Calculated properties

crystal, space group, theory, isotropic shear modulus [GPa], isotropic Young's modulus [GPa], isotropic Poisson's ratio, elastic constant C11 [GPa], elastic constant C12 [GPa], elastic constant C13 [GPa], measured
half-Heusler TiNiSn, F-43m, rev-vdW-DF2, 69.6, 177, 0.273, 228, 80.6, 80.6, "shear modulus = 67.5 GPa (half-Heusler, isotropic polycrystal, printed as c44, RUS), Young's modulus = 171.6 GPa, Poisson's ratio = 0.271 (half-Heusler, polycrystal, RUS)"